Calculations on Cr2B [I4/mcm] (-1% biaxial strain in the (001) plane) with r2SCAN meta-GGA yield a volume of 9.1 Å³ per atom. When unstrained Cr2B (I4/mcm) is measured, the volume is 9.67 Å³/atom (diffraction).

Calculations on Cs4RbCuSb2 [R-3m] (+2% uniaxial strain along [1-100]) with HSE06 hybrid DFT yield a volume of 45.1 Å³ per atom.

Calculations on TiNiSi₂ [Cmcm, orthorhombic] with r2SCAN meta-GGA yield a volume of 13.5 Å³ per atom.

With r2SCAN+rVV10, we obtain for C7H5NO5 [P-1] (+0.8% biaxial strain in the (100) plane) a volume of 9.5 Å³ per atom. Experimentally, unstrained C7H5NO5 (P-1) has a volume of 9.91 Å³/atom (120 K, diffraction).